* YInN2 [P-4m2]: DFT-LDA volume 16.3 Å³/atom
* zinc-blende GaSb [F-43m]: GGA-PBEsol volume 28.6 Å³/atom
* Mg8PbGe3 [#221]: PET-OMAD-S (machine-learned potential) volume 22.7 Å³/atom
* ordered ScAs0.5P0.5 [#123]: DFT-LDA volume 18.5 Å³/atom
* cubic CsCdCl3 [#221], under 1 GPa: PET-OMat-S (machine-learned potential) volume 29.4 Å³/atom; vs experiment: CsCdCl3 (Pm-3m) at ambient pressure: volume 28.12 Å³/atom (diffraction)
* HfTi2CN2 [#164]: r²SCAN volume 10.5 Å³/atom
* ordered RbI0.25Br0.75 [#221]: GGA-PBEsol volume 42.4 Å³/atom
* RuCoSi2 [P4/mmm]: PET-OMAD-S (machine-learned potential) volume 11.4 Å³/atom
* NaSbN2 [#166]: PET-OMat-S+D3(BJ) (machine-learned potential) volume 12.4 Å³/atom
* Cd3SnS4 [#123]: GGA-PBEsol volume 20.6 Å³/atom
* cubic BAs [#216], +2.4% (110) biaxial strain: GFN1-xTB (tight binding) volume 13.6 Å³/atom; vs experiment: unstrained BAs (F-43m): volume 13.63 Å³/atom (diffraction)
* rock-salt NaCl [Fm-3m]: PBEsol+D3(BJ) volume 20.9 Å³/atom; vs experiment: volume 22.42 Å³/atom (295 K, diffraction)
* TiSiC2 [#115]: PET-OMAD-S (machine-learned potential) volume 11.6 Å³/atom
* Zr [Fm-3m]: GGA-PBEsol volume 22.2 Å³/atom; vs experiment: Zr (Im-3m): volume 23.72 Å³/atom (diffraction)
* bct In, uniaxial strain ∥ [100]: +1.2%: GGA-PBEsol volume 25.6 Å³/atom; vs experiment: unstrained In (I4/mmm): volume 25.49 Å³/atom (diffraction)
* beta-Li3N, uniaxial strain ∥ [1-100]: +3%: PET-MAD-S 1.6+D3(BJ) (machine-learned potential) volume 8.2 Å³/atom; vs experiment: unstrained Li3N (P6/mmm): volume 11.36 Å³/atom (diffraction)
* NiCuAl2 [#160]: PET-OMAD-S (machine-learned potential) volume 13.0 Å³/atom
* TiNbMo2 [#10]: MACE-MPA-0 (machine-learned potential) volume 16.4 Å³/atom
* tetragonal GeS2 [#122]: GGA-PBE volume 25.1 Å³/atom; vs experiment: volume 22.88 Å³/atom (diffraction)
* antiperovskite Sr3NSb [Pm-3m], at 2 GPa: PET-OMat-S (machine-learned potential) volume 27.3 Å³/atom
* Na4ClF3 [#221]: PET-OMat-S (machine-learned potential) volume 16.1 Å³/atom
* Zr2RuC [#194]: GGA-PBEsol volume 15.2 Å³/atom
* alpha-Sn [Fd-3m]: PET-OMat-S (machine-learned potential) volume 36.8 Å³/atom; vs experiment: volume 34.19 Å³/atom (diffraction)
* stishovite (SiO2) [P42/mnm], -1% uniaxial strain along [100]: non-SCC DFTB (tight binding) volume 7.5 Å³/atom; vs experiment: unstrained SiO2 (P42/mnm): volume 7.75 Å³/atom (diffraction)